DFT results

* C<sub>30</sub>H<sub>22</sub>N<sub>6</sub> in P-1, #2: r²SCAN+rVV10 formation enthalpy 0.09 eV per atom
* monoclinic Ce1 Pb2 Rb3 S6 in C2/m, no. 12: r²SCAN+rVV10 formation enthalpy -1.30 eV per atom
* Br<sub>2</sub>Rh<sub>2</sub>SSe in Cm, #8: r²SCAN+rVV10 formation enthalpy -0.57 eV per atom
* C28H22N2O18Sm2 in P-1: r²SCAN+rVV10 formation enthalpy -0.75 eV per atom
* MgGa2Al2 in I4/mmm: r2SCAN formation enthalpy -0.03 eV per atom
* Cu2As2O7 in C2/m: r²SCAN+U formation enthalpy -1.16 eV per atom
* Ba<sub>2</sub>NbS<sub>6</sub>Sc in R-3m, #166: r2SCAN formation enthalpy -1.92 eV per atom
* YRhSn in Pnma: r2SCAN formation enthalpy -0.95 eV per atom
* In<sub>3</sub>Te<sub>4</sub> in P-43m, #215: r²SCAN+rVV10 formation enthalpy -0.34 eV per atom
* Co<sub>2</sub>FePt<sub>3</sub> in Cmmm, #65: r2SCAN formation enthalpy -0.22 eV per atom
* Y3Mg3IrZn2 in P-62m: r2SCAN formation enthalpy -0.41 eV per atom
* K<sub>4</sub>La<sub>3</sub>ScTe<sub>8</sub> in R-3m, #166: r²SCAN+rVV10 formation enthalpy -1.66 eV per atom
* Cd<sub>6</sub>O<sub>8</sub>Sn in Fm-3m, #225: r2SCAN formation enthalpy -1.38 eV per atom
* K<sub>3</sub>Te<sub>8</sub>ThY<sub>3</sub> in R-3m, #166: r²SCAN+rVV10 formation enthalpy -1.60 eV per atom
* Al<sub>4</sub>BaCoSi<sub>2</sub> in P4/mmm, #123: r2SCAN formation enthalpy -0.34 eV per atom
* C7H8N2S in P21/c: r²SCAN+rVV10 formation enthalpy -0.01 eV per atom
* Cl<sub>5</sub>Nb in P2<sub>1</sub>/c, #14: r²SCAN+rVV10 formation enthalpy -1.58 eV per atom [experiment: Cl5Nb (C2/m): formation enthalpy = -797.7 kJ/mol (at 298 K)]
* CsMg<sub>4</sub>Mn<sub>6</sub>O<sub>15</sub> in Im-3m, #229: r²SCAN+U formation enthalpy -2.34 eV per atom
* KLaPo2 in R-3m: r²SCAN+rVV10 formation enthalpy -1.48 eV per atom
* Ga<sub>4</sub>Sr<sub>3</sub>Zn<sub>4</sub> in Immm, #71: r2SCAN formation enthalpy -0.42 eV per atom
* BaF<sub>9</sub>Fe<sub>2</sub>Na in P2<sub>1</sub>/c, #14: r²SCAN+U formation enthalpy -3.10 eV per atom
* In<sub>8</sub>PdSc<sub>2</sub> in P4/mmm, #123: r2SCAN formation enthalpy -0.42 eV per atom
* Cs3Rh2O6 in R-3: r2SCAN formation enthalpy -1.23 eV per atom
* F<sub>7</sub>SiY in P2<sub>1</sub>/c, #14: r2SCAN formation enthalpy -3.90 eV per atom
* V2NiAl in P4/mmm: r2SCAN formation enthalpy -0.30 eV per atom
* Ba<sub>5</sub>Ga<sub>6</sub> in Cmmm, #65: r2SCAN formation enthalpy -0.48 eV per atom
* Ca<sub>3</sub>Y in P-6m2, #187: r2SCAN formation enthalpy 0.05 eV per atom
* Cl<sub>6</sub>LiMnPb in P-31c, #163: r²SCAN+U formation enthalpy -1.44 eV per atom
* CdPuF6 in R-3m: r²SCAN+U formation enthalpy -3.29 eV per atom
* MgPu2I6 in C2/m: r²SCAN+rVV10 formation enthalpy -1.31 eV per atom
* PPd<sub>3</sub>Sb in P2<sub>1</sub>/c, #14: r2SCAN formation enthalpy -0.40 eV per atom
* Sr2UHfN4 in P2/m: r2SCAN formation enthalpy -1.51 eV per atom